| Compound | Space group | System | measured | Functional | Remark | Result |
|---|---|---|---|---|---|---|
| 2H β-gallium monoselenide | - | Co-on-Se substitution, substitution level 1/16 | - | r2SCAN+D3(BJ) | - | a-axis length 3.737 Å; c lattice constant 15.62 Å; average nearest-neighbor distance at the 3-coordinate dopant site 2.470 Å; relative change in mean atomic volume -3.976 % |
| Na3MoO3F3 | R3 | - | - | RPA@r2SCAN | doubtful: it includes the strain energy of another functional's geometry | E_form -2.56 eV/atom |
| YZnAsO | R-3m | - | - | SevenNet-0 (machine-learned potential) | - | B0 82 GPa |
| delafossite PtCoO2 | - | Mg-on-Co substitution, substitution level 1/7 | - | DFT (r2SCAN) | - | density of states N(E) averaged over approximately EF ± 0.4 eV 0.221 states/eV per atom |
| Sn2Sb2Se5 | P-3m1 | neutral vacant Sb site, 36-atom host supercell, chemical potentials taken from the elemental phases | - | MACE-MPA-0 (machine-learned potential) | doubtful: it includes the strain energy of another functional's geometry | energy of formation 0.49 eV |
| Cr2AuSe4 | Fd-3m | P substituting for Se, 12.5% P | - | hybrid DFT (HSE06) | - | density of states N(E) averaged over approximately EF ± 0.4 eV 0.300 states/eV per atom; spin polarisation near the Fermi level 7.89 %; net magnetic moment of the simulation cell (spin only) 11.04 Bohr magnetons; maximum site-projected spin moment 3.109 Bohr magnetons |
| IrPTe | P213 | (001) surface, 12.0 Å film | - | DFT (PBEsol) | - | E_vac − E_CBM 4.65 eV |
| Zr6B2CS3 | P-1 | Cl-on-S substitution (site 1 of 2), substitution level 1/9 | - | DFT (PBEsol) | - | density of states N(E) averaged over approximately EF ± 0.4 eV 0.339 states/eV per atom |
| TlCuS | P4/nmm | - | - | DFT (LDA) | - | volume 19.2 Å3/atom |
| AgCuIn4 | Fmmm | Pd-on-Cu substitution, substitution level 1/4 | - | HSE03 | - | density of states N(E) averaged over approximately EF ± 0.4 eV 0.344 states/eV per atom |
| Ga5Al3As7Sb | Pm | Sn-on-Al substitution (site 1 of 3), substitution level 1/6 | - | hybrid DFT (HSE06) | doubtful | calculated max. energy gap near EF 0.585 eV |
| Ru2Pt2NiAl5(110) surface | P4/mmm | 8.6 Å thin film | - | PBEsol+DMFT | - | largest long-lived d-shell local moment in the paramagnetic state 0.095 Bohr magnetons; largest equal-time local magnetic moment of any d shell 1.413 Bohr magnetons; quasiparticle mass enhancement 1/Z 1.119 |
| tetragonal tungsten monoboride(100) surface | - | 7.8 Å thin film | - | optB88-vdW | doubtful: it includes the strain energy of another functional's geometry | surface formation energy 3.77 J/m² |
| AgSn2Bi(001) surface | Cmcm | 12.8 Å thin film | - | DFT (PBEsol) | doubtful | density of states N(E) averaged over approximately EF ± 0.2 eV 0.556 states/eV per atom |
| Na4Ag2ICl5 | C2/m | - | - | DFT (PBEsol) | - | volume 22.8 Å3/atom |
| hafnium germanate | I41/a | Cr-on-Ge substitution, substitution level 1/4 | - | DFT (PBEsol) | - | net magnetic moment of the simulation cell (spin only) 2 Bohr magnetons; maximum site-projected spin moment 1.564 Bohr magnetons |
| Ba2Mg2ScBi4 | C2/m | (001) surface, 21.6 Å film | - | mBEEF | doubtful: it includes the strain energy of another functional's geometry | surface formation energy 0.41 J/m² |
| Sb2STe2 | R-3m | Ge substituting for Sb, 1 in 14 | - | DFT (LDA) | doubtful: it includes the strain energy of another functional's geometry | substitutional energy 0.46 eV |
| Nb4AuZnC2 | P-6m2 | neutral Zn on the Au site, 32-atom host supercell, chemical potentials taken from the elemental phases | - | DFT (r2SCAN) | - | energy of formation 0.17 eV |
| Hf3Zr3In | P63/m | Ti substituting for Zr, 1 in 12 | - | PET-MAD-S 1.6 (machine-learned potential) | - | substitutional energy 0.23 eV |
| Pt3Pd2Zn4 | P-3m1 | neutral Zn vacancy (next to 3 Pd, 4 Pt and 1 Zn), 36-atom cell, from the pure elements | - | SevenNet-0 (machine-learned potential) | - | energy of formation 1.71 eV |
| V2MoGe6 | C222 | - | - | DFT (PBEsol) | - | B0 160 GPa |
| MnCo10Ni | Pmm2 | - | - | HSEsol | - | calculated energy gap 0.00 eV |
| Cs2Ru4As3P | Amm2 | - | - | DFT (PBEsol) | - | E_form -0.44 eV/atom |
| FeCoSi | P-62m | Ru-on-Co substitution, substitution level 1/9 | - | DFT (PBEsol) | - | density of states N(E) averaged over approximately EF ± 0.4 eV 0.901 states/eV per atom; spin polarisation near the Fermi level -48.60 %; net magnetic moment of the simulation cell (spin only) 24.48 Bohr magnetons; maximum site-projected spin moment 2.427 Bohr magnetons |
| WNi3Zn2(110) surface | P4/mmm | 7.5 Å thin film | - | r2SCAN-L | - | work function Φ 4.60 eV |
| YInO3 | Pnma | (001) surface, 10.9 Å film | bulk YInO3 (P63cm): band gap 3.8 eV (powder, diffuse reflectance edge) | HISS | - | calculated energy gap 4.10 eV |
| Sr2Cu3S2O3 | Imm2 | - | - | DFT (r2SCAN) | - | density ρ 5.080 g/cc; mean NN distance 2.189 Å; a-axis length 3.745 Å; b 4.342 Å; c lattice constant 19.22 Å; average distance d_avg from O to the 2 nearest atoms 2.045 Å |
| Ca2AuAg | Fm-3m | neutral Ag vacancy, 32-atom cell | - | HSE12s | - | density of states N(E) averaged over approximately EF ± 0.4 eV 0.552 states/eV per atom |
| TaNi | P4/mmm | neutral C interstitial, in the nickel-rich limit, using a cell of 32 atoms | - | DFT (PBEsol) | - | energy of formation 0.28 eV |
| Sc4GeSe3 | I4/mmm | neutral Se vacancy (site 2 of 2), 32-atom cell | - | hybrid DFT (HSE06) | - | density of states N(E) averaged over approximately EF ± 0.4 eV 0.344 states/eV per atom |
| La3YO6 | R-3 | Ti-on-Y substitution (site 1 of 2), substitution level 1/4 | - | SCAN+rVV10 | - | net magnetic moment of the simulation cell (spin only) 1 Bohr magnetons; maximum site-projected spin moment 0.747 Bohr magnetons |